optB88-vdW run on InAlPAs (Pmc2_1) finished: computed band gap = 0.88 eV
PBEsol run on Sc3SbTe2 (Immm) finished: computed band gap = 0.00 eV
PBEsol run on InAl3B2P6 (P3m1) finished: computed band gap = 0.00 eV
HSEsol run on In4AlPAs4 (Imm2), uniaxially strained by +3% along [100], zero transverse strain finished: computed band gap = 0.76 eV
HSE06 run on CsRbH4N2 (Pm) finished: computed band gap = 3.37 eV
HSE06 run on Zr3Sc3Ru2Pd4 (I4/mmm), -0.8% biaxial strain in the (110) plane finished: computed band gap = 0.00 eV
LAK run on RuPt3Cu2Al6 (I4mm) finished: computed band gap = 0.00 eV
HSE06 run on Hf5Ru3 (P4/mmm) finished: computed band gap = 0.00 eV
WC run on Mg2AsH (R-3m) finished: computed band gap = 1.75 eV
r2SCAN run on Cs2K3NaH4F2 (C2), +1% biaxial strain in the (001) plane finished: computed band gap = 3.53 eV
GLLB-SC run on GeSi5C6 (Pmm2), with the lattice vectors of SnSi5C6 finished: computed band gap = 2.47 eV
HSE06 run on CsRb2Ir3O6 (Cm) finished: computed band gap = 3.28 eV
evGW0@r2SCAN run on GaBNP (Pmc2_1), -3.6% [100] uniaxial strain finished: computed band gap = 1.29 eV
r2SCAN run on Ga3PAs2 (Imm2) finished: computed band gap = 1.37 eV
HSE03 run on Nb2Ru2CN2 (Imm2) finished: computed band gap = 0.00 eV
HSEsol run on Ga2TeSe (R3m) finished: computed band gap = 1.09 eV; vs lab value: GaTe0.5Se0.5 (alloy, monoclinic, C2/m): band gap = 1.8 eV (nanostructure, photoluminescence)
HSEsol run on CaAgZnSi2 (I-4m2), (001)-plane biaxial strain: +1.5% finished: computed band gap = 0.00 eV
LAK run on Ca3AlO (Pm-3m) finished: computed band gap = 0.00 eV
optPBE-vdW run on Zr3SeS5 (R3) finished: computed band gap = 0.88 eV
BEEF-vdW run on MgZn2S2Te (Imm2) finished: computed band gap = 1.10 eV
PBEsol run on Lu2C3N6 (C2/m) finished: computed band gap = 2.31 eV
TASK run on stannite Cu2HgSiTe4 (I-42m) finished: computed band gap = 0.46 eV
r2SCAN run on Y3Ru2Cd (P4/mmm) finished: computed band gap = 0.00 eV
DD-RSH-CAM run on CsRbLi2Br2Cl2 (Amm2) finished: computed band gap = 7.81 eV